The (100) surface of boron monoarsenide (BAs) [P42/mnm, tetragonal] was studied in r2SCAN, where its surface energy per unit area equals 0.9 J/m2.
NaCl-type strontium monotelluride was studied in r²SCAN+rVV10, where its net spin moment equals 0.0 μB per atom.
Mo5Ge3 [I4/mcm, tetragonal] was studied in r2SCAN, where its volume per atom equals 15 Å³/atom.
Within r²SCAN+rVV10, Ga3CsTe4 [Cmmm, orthorhombic] is found to have a calculated Eg of 1.1 eV.
IrLiSi2O6 [C2/c, monoclinic] was studied in r2SCAN, where its volume per atom equals 11 Å³/atom.
Fe8HfSi4 [Immm, orthorhombic] was studied in r2SCAN, where its maximum local magnetic moment equals 2.85 μB, its Js equals 0.00 T, its magnitude of the spin polarization at the Fermi level equals 0.00 % and its ferromagnetic stabilization energy relative to the lowest competing magnetic order equals -47 meV per magnetic atom.
Within r²SCAN+U, Ga2Fe2La2Sr4O13 [Cmmm, orthorhombic] is found to have a net spin moment of 0.0 μB per atom.
IrOsTiMg (311) [F-43m, cubic] was studied in r2SCAN, where its surface energy per unit area equals 2.4 J/m2.
V2CrO4 [I41/amd, tetragonal] was studied in r2SCAN, where its net spin moment equals 1.1 μB per atom.
Within r2SCAN, the (104) surface of RhIrCu2 [P4/nmm] is found to have a surface energy per unit area of 2.0 J/m2.
Within r2SCAN, the (314) surface of LiTa3Ru4 [I4/mmm] is found to have a work function Φ of 3.9 eV.
Within derived from a search for surface states (r²SCAN), GaAgSi3H2Br3 [P-1, triclinic] is found to have a fraction of the bulk semilocal band gap retained at the surface of 100 %.
barium metaniobate (BaNb2O6) [P-3, trigonal] was studied in HSE06, where its volume per atom equals 16 Å³/atom. In the lab, BaNb2O6 (P21/c) shows a volume of 13.86 Å³/atom (diffraction).
Within HSE06, TaBa3KO6 [R-3c, rhombohedral] is found to have a calculated Eg of 5.0 eV.
The (110) surface of Sc4Mg23 [F-43m] was studied in r2SCAN, where its surface energy per unit area equals 0.8 J/m2.
Cu2ZnSnTe2Se2 [C2] was studied in r²SCAN+rVV10 (remark: 35% if the elements aren't told apart), where its percentage area of the main crystallographic form in the equilibrium habit equals 19 %.